Calculations on orthorhombic thallium titanyl phosphate (Pna2₁) with r2SCANh yield a calculated min. direct gap of 3.83 eV. Calculations on NaSb (P21/c) with OFR2 yield a formation energy from the elements of -0.38 eV per atom. Experiment gives NaSb (P21/c) a formation enthalpy of -66.2 kJ/mol. Calculations on trigonal platinum diselenide (P3̄m1) with r2SCAN+D4 yield a volume of 21.6 Å³/atom. As measured, it has a volume of 20.18 Å³/atom (diffraction). Calculations on layered LiCoO2 (R-3m) with DFT (PBEsol) (remark: the highest of several in any direction) yield a zone-center LO phonon frequency of 624 cm^-1. With hybrid DFT (HSE06), we obtain for B1 titanium carbide a shear modulus (isotropic average) of 207 GPa, an isotropic Young's modulus of 496 GPa, a Poisson's ratio (polycrystalline average) of 0.202, a single-crystal elastic constant C11 of 556 GPa, a single-crystal elastic constant C12 of 138 GPa and a single-crystal elastic constant C13 of 138 GPa. In the lab, it shows a shear modulus of 186 GPa (single crystal, 298 K), a Young's modulus of 440 GPa, a Poisson's ratio of 0.19 (ceramic, 298 K, hot-pressed, pulse echo overlap), a C11 of 500 GPa (NaCl structure) and a C12 of 113 GPa. Calculations on T′-Nd2CuO4 (I4/mmm) with optB88-vdW (remark: 4f moments left out) yield a spin moment of copper of 0.06 Bohr magnetons. When it is measured, the ordered moment is 0.46 μB (for Cu, 80 K, neutron powder diffraction). Calculations on cubic Laves phase V₂Hf with revTPSS yield a volume of 15.8 Å³/atom. In experiments on it, the volume is 16.80 Å³/atom (diffraction). With rVV10, we obtain for thenardite-type cadmium orthosilicate a single-crystal elastic constant C33 of 257 GPa, a single-crystal elastic constant C44 of 20.7 GPa and a single-crystal elastic constant C66 of 38.6 GPa. Calculations on hexagonal La₅Ge₃ (P6₃/mcm) with optB88-vdW yield a unit-cell parameter a of 8.996 angstrom and a lattice constant c of 6.900 angstrom. Experiment gives La5Ge3 (P63/mcm) a = 8.96, c = 6.8 Å (hexagonal). Calculations on half-Heusler NiMnSb with PBE+D3 yield a unit-cell parameter a of 5.841 angstrom. Experimentally, NiMnSb (F-43m) has a = 5.903 Å (C1b half-Heusler). Calculations on rock-salt YbS (Fm-3m) with r2SCAN+D4 yield a calculated bandgap energy of 0.00 eV. Experiment gives YbS (Fm-3m) an optical gap of 0.98 eV (optical spectroscopy). With B3LYP, we obtain for monoclinic SnBa₂CsS₄Cl (P2₁/c) a calculated bandgap energy of 3.87 eV. In experiments on SnBa2CsS4Cl (α, monoclinic), the band gap is 2.6 eV. Calculations on MnPS3 (C2/m) with r2SCAN+rVV10 yield a calculated min. direct gap of 1.95 eV. As measured, it has a band gap of 3.0 eV. Calculations on HoCoO3 (Pnma) with revPBE yield a volume of 10.6 Å³/atom. As measured, it has a volume of 10.27 Å³/atom (diffraction). Calculations on BaYb2CuO5 (Pnma) with B3LYP yield a unit-cell parameter a of 12.147 angstrom, a lattice parameter b of 5.658 angstrom and a lattice constant c of 7.199 angstrom. Experiment gives it a = 12.065, b = 5.615, c = 7.057 Å (diffraction, on the paper's own axes). Calculations on BaMnO3 (P63mc) with PBE0 (remark: in its own antiferromagnetic order) yield a total magnetic moment per atom of 0.00 μB/atom. Calculations on α-sodium tetraborate with revTPSS yield a volume of 11.7 Å³/atom. In experiments on it, the volume is 10.13 Å³/atom (diffraction). With r2SCAN+rVV10, we obtain for CaFe4Sb12 (Im-3) a longitudinal sound velocity of 4.54 km s⁻¹, a transverse acoustic velocity of 2.75 km s⁻¹ and a θD of 318 K. With r2SCAN0, we obtain for Ba2GdNbO6 (I4/m) a calculated min. direct gap of 5.72 eV. Calculations on Fe2Ge3 (P-4c2) with DFT (PBE) yield a unit-cell parameter a of 5.540 angstrom and a lattice constant c of 8.983 angstrom. When it is measured, a = 5.585, c = 8.94 Å. Calculations on β-cobalt aluminide with hybrid DFT (HSE06) (remark: in its own antiferromagnetic order) yield a total magnetic moment per atom of 0.00 μB/atom. Calculations on FeB-type NiY with DFT (PBE) yield a volume of 20.3 Å³/atom. When it is measured, the volume is 20.34 Å³/atom (diffraction). Calculations on rock-salt vanadium nitride (Fm3̄m) with PBE+D3 yield a longitudinal sound velocity of 9.40 km s⁻¹, a transverse acoustic velocity of 5.15 km s⁻¹ and a θD of 829 K. Measurements on it find a Debye temperature of 420 K (B1, calorimetric, computed per mole of metal atoms only, low-temperature specific heat). Calculations on rhodochrosite (manganese carbonate) with DFT (r2SCAN) yield a volume of 10.2 Å³/atom. Measurements on it find a volume of 10.29 Å³/atom (295 K, diffraction). With PBE, Reuss's bound, as under hydrostatic pressure, we obtain for Y-124 (Y-124) a bulk elastic modulus of 95 GPa. As measured, Ba2YCu4O8 (Cmmm) has a bulk modulus of 112 GPa (powder, fitted with B' = 8, high-pressure X-ray diffraction). Calculations on stannite copper cobalt tin sulfide with MS2 yield a unit-cell parameter a of 5.406 angstrom and a lattice constant c of 10.734 angstrom. Measurements on it find a = 5.396, c = 10.789 Å (X-ray powder diffraction). Calculations on hexagonal lithium nitride (P6/mmm) with r2SCANh yield a unit-cell parameter a of 3.599 angstrom and a lattice constant c of 3.848 angstrom. Experimentally, it has a = 3.658 Å (hexagonal). Calculations on hydroxyl topaz (Al₂SiO₆H₂) (Pnma) with vdW-DF-cx yield a unit-cell parameter a of 9.000 angstrom, a lattice parameter b of 8.555 angstrom and a lattice constant c of 4.677 angstrom. Calculations on inverse Heusler CoFe₂Si with DFT (PBE) yield a total magnetic moment per atom of 1.24 μB/atom. In the lab, it shows a saturation moment per atom of 1.248 μB (inverse Heusler Xa (Hg2CuTi type)). With RPBE, we obtain for delafossite copper indium oxide (R3̄m) (remark: without LO-TO splitting) a top zone-centre optical mode of 603 cm^-1. Experimentally, it has a highest zone-centre phonon of 678 cm⁻¹ (3-layer polytype, powder, Raman). Calculations on cubic iron(II,III) oxide with rVV10 yield a volume of 10.6 Å³/atom. Experimentally, Fe3O4 (Fd-3m) has a volume of 10.57 Å³/atom (293 K, diffraction). Calculations on cubic zinc sulfide with AM05 yield a shear modulus (isotropic average) of 35.6 GPa, an isotropic Young's modulus of 92.2 GPa, a Poisson's ratio (polycrystalline average) of 0.296, a single-crystal elastic constant C11 of 105 GPa, a single-crystal elastic constant C12 of 60.8 GPa and a single-crystal elastic constant C13 of 60.8 GPa. As measured, it has a shear modulus of 30.9 GPa (isotropic average of measured elastic constants), a Young's modulus of 75 GPa (zincblende), a Poisson's ratio of 0.29 (sphalerite, CVD material), a C11 of 98.1 GPa (zinc blende) and a C12 of 62.7 GPa (zinc blende).